First-principles data

We ran DD-r2SCANH on wurtzite beryllia (+2% axial strain along [11-20] at fixed cross-section) and found that its calculated E_g^dir is 11.23 eV. When unstrained BeO (P63mc) is measured, the band gap is 10.6 eV.

We ran DFT (PBEsol) on Ti4Ta4SiGe3 (Amm2) (-1.2% biaxial strain in the (100) plane) (remark: without LO-TO splitting) and found that its highest-frequency Γ mode without LO–TO splitting is 386 cm-1.

When cesium hexabromotungstate(V) (R-3m) is calculated with mBEEF, the V/N is 36.9 Å3/atom.

We ran PET-OMat-S (machine-learned potential) on silicon-III and found that its V/N is 18.4 Å3/atom. In the lab, it shows a volume of 18.26 Å³/atom (diffraction).

We ran HSE06 hybrid DFT on NbWSi (Pnma) and found that its V/N is 15.4 Å3/atom.

We ran HSE03+SOC on LaSc2Zn (P4mm) and found that its V/N is 25.8 Å3/atom.

When ordered In1.5Ga0.5NAs (Amm2) is calculated with r2SCAN meta-GGA, the V/N is 20.1 Å3/atom.

When chalcopyrite copper aluminum telluride (-3% equibiaxial strain in (100)) is calculated with r2SCAN0, the V/N is 26.5 Å3/atom.

We ran DFT-LDA on tetragonal lead titanium oxide (+2% equibiaxial strain in (110)) (remark: doubtful: it relaxed to a cell whose proportions differ from the given one's by over 8%) and found that its V/N is 12.4 Å3/atom. Experiment gives unstrained PbTiO3 (P4mm) a volume of 12.62 Å³/atom (298 K, diffraction).

When In2Se (Cmcm) is calculated with HSE06 hybrid DFT, the lowest q = 0 optical phonon frequency ν_opt (minus sign if imaginary) is 10.50 cm-1.

We ran HSEsol on YAu2Ge2 (I4/mmm) (at a pressure of 9 GPa) and found that its lowest q = 0 optical phonon frequency ν_opt (minus sign if imaginary) is 54.84 cm-1.

When MgAl4 (I4/m) is calculated with MACE-MPA-0 (machine-learned potential), the second-order elastic constant C44 is 29.73 GPa, the Poisson's ratio ν_H in the Hill approximation is 0.340, the polycrystalline longitudinal sound velocity is 6.521 km/s, the polycrystalline transverse sound velocity is 3.211 km/s and the Θ_D (elastic) is 413.5 K.

When ordered In0.8Ga0.2P0.4As0.6 (R3m) is calculated with r2SCAN meta-GGA, the average electron effective mass is 0.03 m_e.

We ran PET-MAD-S 1.6 (machine-learned potential) on MgAg2HfTe4 (I-42m) and found that its polycrystalline shear modulus in the Voigt-Reuss-Hill approximation is 6.60 GPa, its polycrystalline Young's modulus (Hill) is 18.81 GPa, its second-order elastic constant C11 is 47.49 GPa, its second-order elastic constant C12 is 40.33 GPa, its second-order elastic constant C13 is 39.50 GPa and its second-order elastic constant C33 is 45.71 GPa.

When Rb2MgGeTe4 (I-42m) (+1.6% equibiaxial strain in (100)) is calculated with r2SCAN meta-GGA, the lowest q = 0 optical phonon frequency ν_opt (minus sign if imaginary) is 45.49 cm-1.

We ran DFT (PBEsol) on ordered Hg0.5Cd0.5C2N2S2 (I-4) (uniaxial strain ε = +1.5% along [100]) (remark: without LO-TO splitting) and found that its highest-frequency Γ mode without LO–TO splitting is 2161 cm-1. Experimentally, unstrained Hg0.5Cd0.5C2N2S2 (I-4) has a highest zone-centre phonon of 2120 cm⁻¹ (FTIR absorption).

We ran r2SCAN meta-GGA on Sc2CuAl3 (R-3m) and found that its ρ is 3.806 g/cc, its mean NN distance is 2.734 Å, its lattice parameter along the a axis is 5.326 Å, its c lattice constant is 12.49 Å and its avg. NN distance at the Cu site (6 neighbors) is 2.588 Å.

We ran HSE06 hybrid DFT on TaIrAuNi (I-4m2) and found that its calculated band-gap energy is 0.00 eV.

When roquesite (copper indium sulfide) (+1% equibiaxial strain in (001)) is calculated with HSE06 hybrid DFT, the out-of-plane strain normal to (001) is -1.244 %.

We ran r2SCAN meta-GGA on Y4SeO3F4 (I4mm) (remark: doubtful) and found that its m_h* (harmonic average over directions) is 0.792 m_e.

We ran optB88-vdW on rock salt indium(III) nitride (Fm-3m) and found that its V/N is 13.3 Å3/atom. Measurements on InN (P63mc) find a volume of 15.39 Å³/atom (diffraction).

We ran DFT-LDA on BaCa3Si8 (R32) and found that its V/N is 21.5 Å3/atom.

We ran MACE-MPA-0 (machine-learned potential) on BaPtBiO6 (P312) (uniaxial strain ε = -0.5% along [11-20]) and found that its V/N is 17.3 Å3/atom.

When MgBeSbH (P3m1) is calculated with HSE12, the calculated band-gap energy is 0.00 eV.

We ran TPSSh on Cs2LaBiS4 (P2/m) (constrained to the Cs2LaBiSe4 lattice) and found that its calculated band-gap energy is 2.44 eV.

When WRe3S6Te2 (P3m1) is calculated with r2SCAN+rVV10, the lowest q = 0 optical phonon frequency ν_opt (minus sign if imaginary) is 13.87 cm-1.

We ran DFT (PBEsol) on Nb2Mo2CN3 (P2/m) and found that its electron-phonon resistivity at 300 K is 17.3 uOhm cm.

We ran DFT (PBEsol) on KIrS2 (P6_3/mmc) and found that its heat of formation is -0.78 eV per atom.

We ran r2SCAN+rVV10 on WPd4 (I4/m) and found that its V/N is 14.6 Å3/atom.

We ran DFT (PBEsol) on Mn3Al (Fm-3m) (remark: not the ground state) and found that its density of states within about 0.2 eV of the Fermi energy is 1.385 states/eV per atom, its average v_F is 1.831 10⁵ m/s, its spin polarization near E_F is 23.13 % and its maximum spin magnetic moment on a single atom is 0.660 Bohr magnetons.

When orthorhombic tin(II) sulfide (Pnma) (uniaxial strain ε = -0.75% along [010]) is calculated with DFT-LDA (remark: doubtful: it relaxed to a cell whose proportions differ from the given one's by over 8%), the V/N is 22.9 Å3/atom. When unstrained SnS (Pnma) is measured, the volume is 24.31 Å³/atom (diffraction).

When Sc2HfZrN2O4 (C2) is calculated with DFT (PBEsol), the m_h* (harmonic average over directions) is 0.972 m_e, the polycrystalline shear modulus in the Voigt-Reuss-Hill approximation is 87.89 GPa, the polycrystalline Young's modulus (Hill) is 229.0 GPa, the Poisson's ratio ν_H in the Hill approximation is 0.302 and the polycrystalline longitudinal sound velocity is 7.104 km/s.